Simulation summary

monoclinic CaCoF5 (C2/m), -1% isotropic strain within the (001) plane by PBEsol+DMFT => largest long-lived d-shell local moment in the paramagnetic state 3.799 μB, largest equal-time local magnetic moment of any d shell 3.822 μB
tetragonal Pb3Cd3S2Te4 (P4mm) by PBEsol => theoretical VBM–CBM gap 0.00 eV
monoclinic C14H24Si2 (C2/m), under 0.5 GPa pressure by HSE06+BSE => lowest direct exciton binding energy 2.367 eV, 589 nm refractive index with excitonic contributions included 1.772
orthorhombic Ca4TiSiO8 (Cmmm) by PBEsol (remark: doubtful) => me* 1.09 m0
monoclinic C2F6S (P21/m) by HSE06+D3(BJ) => theoretical VBM–CBM gap 5.97 eV
Mg3STe2 (Imm2) by PET-OMat-S (machine-learned potential) => lowest optical-branch frequency at the BZ center (negative for an imaginary mode) 53.33 cm-1
triclinic C8H6N2O2Te4 (P-1) by r2SCAN+D3(BJ) => unit-cell parameter a 4.190 Å, b lattice parameter 6.836 Å, lattice parameter c 11.69 Å, ρ_calc 3.478 g/cm³, ⟨dNN⟩ 1.364 Å, min. H–1NN distance 1.086 Å
Pd4In3 (R-3), +2.25% uniaxial strain along [1-100] by r2SCAN+D3(BJ)-ATM => DOS near EF (about ±0.4 eV) 0.350 states/eV per atom
Mn3Co4Ga (I41/amd) by PBEsol => ΔHf -0.12 eV/atom
scheelite-type scandium vanadate, uniaxial strain ∥ [110]: -2.4% by DSH => theoretical VBM–CBM gap 4.76 eV [experiment: unstrained ScVO4 (I41/amd): optical gap 3.49 eV (77 K, lowest band of the luminescence excitation spectrum)]
cubic Sr2ScBiO6 (Fm-3m) by MS2 => theoretical minimum direct energy gap 2.895 eV
orthorhombic PbGa2Se2Te2 (Cccm) by HSE06 => ΔHf -0.55 eV/atom
hexagonal trifluorosilane (SiHF3) (P63), under 2 GPa pressure by DD-r2SCANH+SOC => theoretical VBM–CBM gap 14.13 eV
monoclinic Pb4H8N2S2 (C2/c) by r2SCAN+rVV10+SOC => theoretical VBM–CBM gap 1.67 eV
B1 barium sulfide by mBEEF => average volume per atom 33.5 Å³/atom [experiment: volume 32.58 Å³/atom (diffraction)]
hexagonal TaW3Se8 (P-6m2), -1.6% isotropic strain within the (0001) plane by r2SCAN+rVV10 => average volume per atom 20.6 Å³/atom